Calculations on SnCSi2O8 [C2] (at 2 GPa) with DFT (PBE) yield an average electron effective mass of 0.64 m0. Calculations on a nanosheet of SrBi2Te4 with HSE06@PBE yield an E_vac − E_CBM of 4.12 eV. With TPSS, we obtain for TaWCu6 [P4/mmm] a DOS near E_F (about ±0.2 eV) of 0.566 states/eV per atom. In the lab, Bi (R-3m) shows a volume of 35.39 Å³/atom (diffraction). With MACE-MPA-0 (machine-learned potential), we obtain for rhombohedral Bi [R-3m] a V/N of 37.0 A^3/atom. With MACE-MPA-0 (machine-learned potential), we obtain for WTa3O8 [Cmmm] (remark: doubtful: it relaxed to a cell whose proportions differ from the given one's by over 8%) a G_H of 48.91 GPa and a VRH Young's modulus of 136.3 GPa. With DFT (PBE), we obtain for a nanosheet of Ag2Ga2SeSTe2 (constrained to the In2Ga2SeSTe2 lattice) a VBM depth below vacuum of 3.66 eV. With mBJ, we obtain for KScSn2O6 [Amm2] (constrained to the KScTi2O6 lattice) a reciprocal of the direction-averaged inverse hole effective mass of 1.957 m0. Calculations on Sr2HfTiO6 [C2/m] with DFT (PBEsol) (remark: doubtful) yield a reciprocal of the direction-averaged inverse hole effective mass of 1.814 m0. With DFT (PBEsol), we obtain for a nanosheet of HfSnS2Se2 (strained +1.5% along both in-plane axes) an energy relative to the unstrained structure of 4.407 meV/atom and a mean in-plane stress (σ_xx + σ_yy)/2 (negative in compression) of 1.206 N/m. With DFT (LDA), we obtain for Mg2CdZn2O5 [R3m] (-1% [11-20] uniaxial strain) a calculated min. direct gap of 0.624 eV. Calculations on spinel Y2CdS4 (+1.5% isotropic strain within the (001) plane) with DFT (r2SCAN) yield a V/N of 25.7 A^3/atom. With SCAN, we obtain for Sn2GeSi7 [R3m] (remark: doubtful: the cell isn't fully relaxed) a V/N of 22.9 A^3/atom.